DFT results

HfWN2 (P-6m2, #187) by PET-OMat-S (machine-learned potential) (remark: without LO-TO splitting) → highest zone-center phonon frequency 590 cm-1
MnCoSb6 (C2/m, #12) by LDA → net magnetic moment 0.2 μB/atom
SnSiO4 (Pc), +3% uniaxial strain along [010], other dimensions held by r2SCAN → mean electron effective mass 0.58 m_e
TaNbNi2Al4 (Cm) by PET-OMat-S (machine-learned potential) (remark: without LO-TO splitting) → highest zone-center phonon frequency 369 cm-1
Hf2Se3S, two-dimensional (2D) nanosheet, uniaxially strained by -1.6% along a shortest lattice vector by PBEsol → hole mass (harmonic mean over directions) 0.164 m_e, energy relative to the unstrained cell 2.748 meV/atom, uniaxial stress, positive in tension -1.246 N/m
NbHfO4 (Cmmm, #65), with the lattice vectors of NbTiO4 by LDA → density of states within about 0.2 eV of the Fermi level 0.392 states/eV per atom
InFe3O6 (R3, #146) by PBEsol → lattice constant a 5.119 Å, lattice constant c 13.80 Å, density 6.017 g/cm³, mean distance to the nearest neighbour 1.938 Å
SnGeTe4 (P-3m1, #164) by r2SCAN+rVV10 (remark: doubtful) → density of states within about 0.2 eV of the Fermi level 0.638 states/eV per atom
PtNi4Zn5 (C2/m) by PBE (remark: doubtful: it includes the strain energy of another functional's geometry) → formation energy -0.3 eV/atom
GeCO4 (C2, #5) by PBE → mean electron effective mass 0.63 m_e
CO2 (Ima2), -1% biaxial strain in the (010) plane by MACE-MPA-0 (machine-learned potential) → volume 10 Å³/atom; vs experimental value: unstrained CO2 (Pa-3): volume = 14.82 Å³/atom (150 K, diffraction)
MnPtTe2 (Pmma, #51), +1% uniaxial deformation along [100] by PET-OMat-S (machine-learned potential) → energy relative to the unstrained cell 0.554 meV/atom, uniaxial stress, positive in tension 0.803 GPa
Ti3CuAl2 (P2/m, #10) by PBE → density of states within about 0.2 eV of the Fermi level 1.018 states/eV per atom, spin polarisation near the Fermi level -8.83 %, largest spin moment on one atom 0.322 μB
Si3CO8 (C2, #5), under biaxial strain of -0.75% in the (001) plane by PBEsol → longest distance from O to its first shell of neighbours 1.622 Å, strain normal to the (001) plane 0.144 %
Mg3CdO4 (C2/m, #12) by MACE-MPA-0 (machine-learned potential) → lowest optical phonon at the zone centre (negative if imaginary) 137.6 cm⁻¹
Cd2ZnS2Se (P3m1, #156) by LDA → mean electron effective mass 0.08 m_e
tetragonal zirconium oxide, under biaxial strain of +1.2% in the (001) plane by PBEsol → calculated smallest direct gap 3.868 eV; vs experimental value: ZrO2 (tetragonal, P42/nmc): smallest direct gap = 5.87 eV (film, nanostructure, 5 nm layers in Al2O3 nanolaminate, Al2O3 absorption subtracted, optical transmission and reflection)
BaSn2PAs (P4mm, #99), at 1.5 GPa by r2SCAN (remark: doubtful) → density of states within about 0.2 eV of the Fermi level 0.387 states/eV per atom
BAlN2 (P-6m2) by r2SCAN → mean electron effective mass 0.51 m_e
copper monoxide, two-dimensional (2D) nanosheet by WC → density of states within about 0.4 eV of the Fermi level 0.478 states/eV per atom
Zr3S2Se4 (P-3m1, #164), with the lattice vectors of Pt3S2Se4 by PBE+D3(BJ) → calculated band gap 0.0 eV
Ge2Si3 (R3m, #160) by PBEsol → mean electron effective mass 0.28 m_e
thallium arsenic selenide (R3m, #160) by TPSS → formation energy -0.3 eV/atom
CuPt-ordered GaAlAs2 (R3m, #160), at 0.5 GPa by PBE (remark: without LO-TO splitting) → highest zone-center phonon frequency 352 cm-1